{"compound": "gaspéite (nickel(II) carbonate)", "method": "LDA", "heat of formation [eV atom⁻¹]": -1.35, "observed": "formation enthalpy -680 kJ/mol (298 K)"}
{"compound": "AlLa", "space_group": "Cmcm, orthorhombic", "method": "BEEF-vdW", "heat of formation [eV atom⁻¹]": -0.42}
{"compound": "α-calcium hydride", "method": "revPBE", "heat of formation [eV atom⁻¹]": -0.48, "observed": "formation enthalpy -186 kJ/mol, or -0.643 eV/atom (orthorhombic)"}
{"compound": "chalcopyrite silver aluminum disulfide", "space_group": "I-42d, tetragonal", "method": "r2SCAN", "heat of formation [eV atom⁻¹]": -0.91}
{"compound": "α-Sn2Pd", "method": "r2SCAN0", "heat of formation [eV atom⁻¹]": -0.39, "observed": "formation enthalpy -150 kJ/mol (at 300 K, by direct drop calorimetry)"}
{"compound": "θ-copper dialuminide", "method": "revTPSS", "heat of formation [eV atom⁻¹]": -0.16, "observed": "formation enthalpy -9.75 kcal/mol (298 K)"}
{"compound": "fluorite-type praseodymium dihydride", "method": "r2SCAN+D3", "heat of formation [eV atom⁻¹]": -0.74, "observed": "formation enthalpy -47.4 kcal/mol, or -0.685 eV/atom (298 K)"}
{"compound": "chalcopyrite cadmium silicon arsenide", "method": "r2SCAN0", "heat of formation [eV atom⁻¹]": -0.25, "observed": "formation enthalpy -74.5 kJ/mol, or -0.193 eV/atom"}
{"compound": "ferric oxychloride", "space_group": "Pmmn, orthorhombic", "method": "r2SCAN+D4", "heat of formation [eV atom⁻¹]": -1.48, "observed": "formation enthalpy -99.1 kcal/mol (298 K)"}
{"compound": "chalcocyanite (copper sulphate)", "method": "PBE0", "heat of formation [eV atom⁻¹]": -1.21, "observed": "formation enthalpy -769.9 kJ/mol (orthorhombic, 298 K)"}
{"compound": "β-Ga2O3", "space_group": "C2/m", "method": "vdW-DF2", "heat of formation [eV atom⁻¹]": -1.94, "observed": "formation enthalpy -1080 kJ/mol, or -2.239 eV/atom (298 K)"}
{"compound": "iridarsenite (iridium diarsenide)", "space_group": "P21/c, monoclinic", "method": "RPBE", "heat of formation [eV atom⁻¹]": -0.40}
{"compound": "erbium orthoferrite", "space_group": "Pnma, orthorhombic", "method": "BLYP", "heat of formation [eV atom⁻¹]": -2.53, "observed": "formation enthalpy -1397 kJ/mol (compiled experimental thermochemistry)"}
{"compound": "InPS4", "space_group": "I-4, tetragonal", "method": "PBE", "heat of formation [eV atom⁻¹]": -0.37}
{"compound": "antifluorite magnesium plumbide", "method": "BLYP", "heat of formation [eV atom⁻¹]": -0.18, "observed": "formation enthalpy -52.72 kJ/mol"}
{"compound": "cubic barium tin oxide", "method": "RPBE", "heat of formation [eV atom⁻¹]": -1.97}